rigid-ion Morse (force field) run on CaTi2O4-type magnesium aluminate finished: volume = 8.5 Å³ per atom [observed: MgAl2O4 (Fd-3m): volume 9.87 Å³/atom (diffraction)]
optB88-vdW run on TcKRb2O4 (space group I-4, #82), at a pressure of 2.5 GPa finished: volume = 18.6 Å³ per atom
LDA run on Zn4Cd2S5Se (space group R3m, #160) finished: volume = 21.0 Å³ per atom
PET-MAD-S 1.6 (machine-learned potential) run on Zn2SrF6 (space group P-31m, #162), under uniaxial strain of +1% in the [1-100] direction finished: volume = 14.2 Å³ per atom
optPBE-vdW run on Ta3NbN4O4 (space group P1) finished: volume = 11.0 Å³ per atom
MS-B86bl run on Cd2Be2SeTe3 (space group Amm2, #38) finished: volume = 27.2 Å³ per atom
PET-MAD-S 1.6 (machine-learned potential) run on rock salt tin telluride finished: volume = 32.6 Å³ per atom [observed: volume 31.45 Å³/atom (diffraction)]
PET-OMat-S (machine-learned potential) run on Co2MnFe3 (space group Cmmm, #65) finished: volume = 11.1 Å³ per atom
r2SCAN+SOC run on In3GaN2As2 (space group Cm) finished: volume = 19.8 Å³ per atom
PET-MAD-S 1.6 (machine-learned potential) run on CdTi2 (space group C2/m, #12) finished: volume = 18.2 Å³ per atom [observed: CdTi2 (I4/mmm): volume 18.36 Å³/atom (diffraction)]
Stillinger-Weber (force field) run on wurtzite cadmium sulfide (space group P63mc, #186), under uniaxial strain of -1% in the [1-100] direction finished: volume = 24.7 Å³ per atom [observed: unstrained CdS (P63mc): volume 25.12 Å³/atom (diffraction)]
GGA-PBEsol run on AlCuNi (space group Imm2, #44) finished: volume = 11.7 Å³ per atom